With DFT-PBEsol, we obtain for cubic Ca₃AsN a formation energy of -1.16 eV atom⁻¹. With DFT (r2SCAN), we obtain for Cs₂NaTaS₄ [No. 11] a magnetic moment of 0.00 Bohr magnetons per atom. With DFT (r2SCAN), we obtain for Cs₃Cu₈Se₆ [No. 12] a volume per atom of 22.5 A^3/atom. In the lab, Cs3Cu8Se6 (C2/m) shows a volume of 22.98 Å³/atom (diffraction). Calculations on LuBi(BO₃)₂ [No. 4] with DFT (r2SCAN) yield a ΔE vs. competing phases of 33 meV per atom. With r2SCAN+U, we obtain for CsCuCoF₇ [No. 7] a volume per atom of 14.5 A^3/atom. Calculations on γ-PdCl₂ with rev-vdW-DF2 yield a computed min. direct gap of 0.86 eV. With r2SCAN+U, we obtain for KCoO₂ [No. 33] a volume per atom of 15.3 A^3/atom. When KCoO2 (P4/nmm) is measured, the volume is 14.36 Å³/atom (diffraction). With hybrid DFT (HSE06), we obtain for NaYBeS₃ [No. 63] a formation energy of -1.67 eV atom⁻¹. Calculations on Gd₂NiIr₃Si₄ [No. 115] with DFT (r2SCAN) yield a shear modulus of elasticity of 103 GPa and a Young modulus of 257 GPa. With hybrid DFT (HSE06), we obtain for K2SO3 [P-3m1] a computed band gap of 6.38 eV. With r2SCAN+rVV10, we obtain for Mo₂Ir [No. 63] a ρ_calc of 14.13 g/cm3, a cohesion energy of 6.59 eV atom⁻¹ and a DOS at the Fermi level of 0.81 per eV per atom. With r2SCAN+rVV10, we obtain for ordered CsHg₀.₅Zn₀.₅F₃ [No. 187] a computed band gap of 2.95 eV.